DFT results

- tetragonal double perovskite Ba$_2$YTaO$_6$: HSE calculated minimum direct energy gap 5.11 eV, calculated band-gap energy (incl. SOC) 5.05 eV, density 7.09 g/cm^3, ΔE vs. competing phases -64 meV atom⁻¹ [measured: Ba2YTaO6 (Fm-3m): band gap = 4.6 eV (powder, diffuse reflectance)]
- BaGa2O4 (P21): HSE calculated minimum direct energy gap 4.95 eV
- monoclinic LaAsO$_3$ (P2$_1$/m, No. 11): r²SCAN calculated minimum direct energy gap 3.18 eV
- cubic Zn$_4$TeS$_3$ (P$\bar{4}$3m, No. 215): HSE calculated minimum direct energy gap 2.31 eV
- orthorhombic SrPbGeO$_4$ (P2$_1$2$_1$2$_1$, No. 19): HSE calculated minimum direct energy gap 4.84 eV
- tetragonal Hg$_4$MnAl$_2$Te$_8$ (I$\bar{4}$m2, No. 119): HSE calculated minimum direct energy gap 1.43 eV
- tetragonal Mg$_2$TiO$_4$ (P4$_1$22, No. 91): HSE calculated minimum direct energy gap 5.31 eV, density 3.57 g/cm^3, ΔE vs. competing phases -5 meV atom⁻¹ [measured: density = 3.52 g/cm³ (tetragonal)]
- orthorhombic Ga$_{10}$Ge$_2$O$_{19}$ (Cmc2$_1$, No. 36): HSE calculated minimum direct energy gap 3.44 eV, calculated band-gap energy (incl. SOC) 3.44 eV, density 4.98 g/cm^3, ΔE vs. competing phases 45 meV atom⁻¹
- cubic Ca$_6$ThO$_8$ (Fm$\bar{3}$m, No. 225): HSE calculated minimum direct energy gap 5.28 eV, calculated band-gap energy (incl. SOC) 4.80 eV, density 4.28 g/cm^3, ΔE vs. competing phases 146 meV atom⁻¹
- orthorhombic Bi$_2$CoO$_3$(SO$_4$) (Pbcm, No. 57): r2SCAN+U+rVV10 calculated minimum direct energy gap 3.20 eV
- tetragonal ZnTiN$_2$ (I$\bar{4}$2d, No. 122): HSE calculated minimum direct energy gap 3.70 eV
- orthorhombic CdBeS$_2$ (Pna2$_1$, No. 33): r²SCAN calculated minimum direct energy gap 3.04 eV
- monoclinic ZnPSeS$_2$ (C2/m, No. 12): HSE06+D3 calculated minimum direct energy gap 3.05 eV, calculated band-gap energy (incl. SOC) 2.90 eV, density 3.97 g/cm^3, ΔE vs. competing phases 7 meV atom⁻¹
- rhombohedral Ca$_3$SO$_6$ (R$\bar{3}$, No. 148): HSE calculated minimum direct energy gap 6.03 eV
- tetragonal CdAl$_2$GeN$_4$ (I$\bar{4}$2m, No. 121): HSE calculated minimum direct energy gap 3.41 eV, calculated band-gap energy (incl. SOC) 3.38 eV
- CdGaSbTe (R3m): HSE calculated minimum direct energy gap 0.68 eV, calculated band-gap energy (incl. SOC) 0.41 eV